DFT results

At the r2SCAN level, CdRh2In (space group #225) shows a density of states within about 0.4 eV of the Fermi level of 0.365 states/eV per atom and a highest zone-centre vibration of the computed cell of 188.9 cm⁻¹.

At the r²SCAN+SOC level, W5Cu (space group P4/mmm) (on the lattice of Nb5Cu) shows a density of states within about 0.2 eV of the Fermi level of 0.554 states/eV per atom.

At the PET-OMAD-S (machine-learned potential) level, Ti4GaC2As (space group #187) shows an energy of formation of -0.91 eV per atom.

At the PBEsol level, Ga2CO (space group #166) shows a lowest optical phonon at the zone centre (negative if imaginary) of 62.74 cm⁻¹.

At the PBEsol level, ordered Mg0.2Zn0.8S0.2Se0.8 (space group #160) shows an elastic constant C13 of 38.49 GPa, an elastic constant C33 of 114.8 GPa, an elastic constant C44 of 19.71 GPa, a Poisson's ratio (Hill average) of 0.325, a longitudinal speed of sound in a polycrystal of 4.520 km/s and a transverse speed of sound in a polycrystal of 2.304 km/s.

At the r2SCAN level, Ba3MoO6 (space group #12) (+1.5% biaxial strain in the (001) plane) shows a longest distance from O to its first shell of neighbours of 1.936 Å and a strain normal to the (001) plane of -1.845 %.

At the r2SCAN level, ordered Mg0.25Hg0.75Te (space group #215) shows a transverse speed of sound in a polycrystal of 1.429 km/s and an elastic Debye temperature of 146.0 K.

At the rev-vdW-DF2 level, Nb2CuCS2 (space group #156) (-0.5% biaxial strain in the (11-20) plane) shows a density of states within about 0.2 eV of the Fermi level of 0.275 states/eV per atom.

According to PET-OMat-S (machine-learned potential), alpha-PbO2-type titanium(IV) oxide has a volume of 10.5 Å³ per atom. Experiment gives TiO2 (P42/mnm) a volume of 10.40 Å³/atom (diffraction).

At the MACE-MPA-0 (machine-learned potential) level, In3Al3PAs5 (space group #156) shows a bulk modulus of 64 GPa.

According to HSE06, WSe2 (tungsten(IV) selenide) (space group #136) has a density of states within about 0.4 eV of the Fermi level of 0.475 states/eV per atom and a highest zone-centre vibration of the computed cell of 302.9 cm⁻¹.

According to rev-vdW-DF2, Ba2AgCuAs2 (space group #187) has a density of states within about 0.2 eV of the Fermi level of 0.065 states/eV per atom.

At the LAK level, MgHf3N (space group #221) shows an energy of formation of -0.65 eV per atom.

According to PBEsol, Ga2NP (space group R3m) (+1% uniaxial strain along [1-100]) has a volume of 15.6 Å³ per atom.

According to WC, PbCd3S2Te2 (space group #156) (on the lattice of HgCd3S2Te2) has a calculated band gap of 0.57 eV.

According to PBEsol+DMFT, TiMo5 (space group #2) has a largest lasting moment of a d shell in the paramagnet of 0.099 μB, a largest instantaneous moment of a d shell of 1.752 μB and a mass enhancement of the quasiparticles of 1.104.

At the PBEsol+SOC level, Mn2CoGa (space group #216) shows a density of states within about 0.2 eV of the Fermi level of 1.161 states/eV per atom, a largest spin moment on one atom of 3.147 μB and a largest orbital moment on one atom, in size of 0.061 μB.

According to r²SCAN+D3(BJ), BiSeBr (space group P21/m) has a volume of 32.1 Å³ per atom.

At the LDA (VWN) level, GdFe2Si2 (space group I4/mmm) shows a density of states within about 0.2 eV of the Fermi level of 0.913 states/eV per atom, a spin polarisation near the Fermi level of -1.36 % and a largest spin moment on one atom of 6.940 μB.

According to rVV10, NiBiTe (space group #156) has a volume of 25.0 Å³ per atom.

At the HSE06 level, Ti2VGeSi5 (space group #5) shows an energy of formation of -0.51 eV per atom.

According to HSE06+D3(BJ), HgB2C8P8 (space group P-3m1) has a calculated smallest direct gap of 1.305 eV.

According to PBEsol, CuInAg (space group #11) has a density of 9.623 g/cm³, a mean distance to the nearest neighbour of 2.695 Å, a lattice constant a of 4.154 Å, a lattice constant b of 4.184 Å, a lattice constant c of 6.044 Å and a β of the conventional cell of 109.9 °.

According to HSE06, PdMn7 (space group #225) (-3% biaxial strain in the (001) plane) has a calculated band gap of 0.00 eV.

According to PBEsol, LuO2 (space group #2) has a volume of 12.4 Å³ per atom.

At the r2SCAN level, Mg3ZrRh4 (space group #166) shows a volume of 15.5 Å³ per atom.

According to PET-OMat-S (machine-learned potential), ordered Si0.75Ge0.25N (space group #6) has a bulk modulus of 118 GPa.

According to r2SCAN, ordered Si0.125Ge0.875 (space group #146) (remark: without LO-TO splitting) has a top optical phonon of 352 cm⁻¹.

According to r²SCAN+D3(BJ), SiCl3 (space group #148) (at 8 GPa) has a volume of 20.9 Å³ per atom.

At the HSE06 level, Ni2CuIn (space group #139) shows an energy of formation of -0.10 eV per atom.

At the HSE06 level, CaBiAsO6 (space group #149) (-0.5% biaxial strain in the (11-20) plane) shows a calculated band gap of 3.28 eV.

At the AM05 level, YSc5Se3S3 (space group Cm) shows a density of states within about 0.4 eV of the Fermi level of 0.353 states/eV per atom.